Simulation summary

| Compound | Symmetry | System | Method | Average volume per atom [A^3/atom] | observed |
|---|---|---|---|---|---|
| Sc3NiIn2 | P4/mmm | - | r²SCAN | 20.1 | - |
| rhombohedral BaBiO3 | R-3 | +1.5% biaxial strain in the (11-20) plane | HSE06 | 16.6 | unstrained BaBiO3 (R-3): volume 16.52 Å³/atom (diffraction) |